Simulation summary

crystal, symmetry, case, functional, remark, theoretical electronic band gap [eV], experimental value
InSn, P4/mmm, -, SCAN, -, 0.00, "InSn (phase not stated): band gap = 0 eV (a metal, no gap)"
InGa2Sb3, I-4m2, -, r2SCAN meta-GGA, doubtful: the gap is so narrow that the bands may be crossed or inverted, 0.12, -
Li6Ag2B, Fm-3m, on the lattice of Pd6Ag2B, rev-vdW-DF2, -, 0.00, -
BaRaCaWO6, F-43m, -, DD-RSH-CAM, -, 5.48, -
ordered AgInSe0.5S0.5Te, P1, -, DFT-LDA, doubtful: the gap is so narrow that the bands may be crossed or inverted, 0.02, -
BaHgS2, R-3m, -, AM05, -, 2.26, -
MnPt, Pmma, -, HSEsol, not the ground state; doubtful, 0.00, "MnPt (P4/mmm): band gap = 0 eV (metallic, no gap)"
CsYO2, R-3m, -, vdW-DF2, -, 2.69, -
Ag2CdGeO4, I-4, -, HSE06 hybrid DFT, -, 1.21, -
3R-tungsten(IV) selenide, -, "+1% biaxial strain in the (0001) plane, other dimensions held", GFN1-xTB (tight binding), doubtful: it relaxed to a cell whose proportions differ from the given one's by over 8%, 1.35, "unstrained WSe2 (2H): band gap = 1.2 eV (indirect, bulk, approximate)"
RbNaMgO2, C2/c, at 15 GPa, r2SCAN+D3(BJ), -, 4.53, -
Cs3Rb2CuSb2, R-3m, -, HSE06 hybrid DFT, -, 1.60, -
Rb2AuAgTe2, C2/m, on the lattice of Rb2AuAgSe2, PBE0, -, 2.49, -
CuZr2, C2/m, at 7.5 GPa, HSE06 hybrid DFT, -, 0.00, "CuZr2 (I4/mmm) at ambient pressure: band gap = 0 eV (a metal, no gap)"
PbHg4Se4Te, I-4m2, on the lattice of CdHg4Se4Te, HSE06 hybrid DFT, -, 0.62, -
Ti2NSb, P63/mmc, -, HSE06 hybrid DFT, -, 0.00, -
ZrSn2S3Se3, P3m1, -, B1WC, -, 1.34, -
ordered In0.4Ga0.6As0.4Sb0.6, Imm2, -, r2SCAN+rVV10, -, 0.00, -
NaNO2, C2, -, r2SCAN meta-GGA, doubtful: it relaxed to a cell whose proportions differ from the given one's by over 8%, 2.45, NaNO2 (Imm2): optical gap = 3.14 eV (293 K)
SiTe2 (silicon ditelluride), Ibam, +1.5% biaxial strain in the (001) plane, HSE06+D3(BJ), -, 0.43, -
Cu2CdSiO4, C2/m, -, HSE06 hybrid DFT, -, 2.08, -
BaGa2Se2Te2, Cccm, -, HSE06 hybrid DFT, -, 1.88, -
Hf2InB2, Cmmm, on the lattice of Ti2InB2, HSE06 hybrid DFT, -, 0.00, -
W5Mo3, Im-3m, on the lattice of Ta5Mo3, r2SCAN-L, -, 0.00, -
LuCoC, P42/mmc, -, HSE06 hybrid DFT, -, 0.00, -
TaNbW2C2, Pm, -, HISS, -, 0.00, -
YO2, C2/m, -, BEEF-vdW, -, 3.73, -
Rb2NaAgTiSe4, C222, -, HSE06 hybrid DFT, -, 2.35, -
ordered Mg0.5Hg0.5S, R3m, at 4 GPa, PBEsol0, -, 2.43, -
HfSb2 (hafnium diantimonide), I4/mcm, -, HSEsol, -, 0.00, -
CaTa2O6 (calcium metatantalate), P4/mmm, on the lattice of SrTa2O6, HSEsol, -, 3.37, unstrained CaTa2O6 (phase not stated): band gap = 4.0 eV
fluorite-type magnesium difluoride, -, -, HSE06 hybrid DFT, -, 8.74, "MgF2 (P42/mnm): optical gap = 11.8 eV (single crystal, approximate one-photon absorption edge)"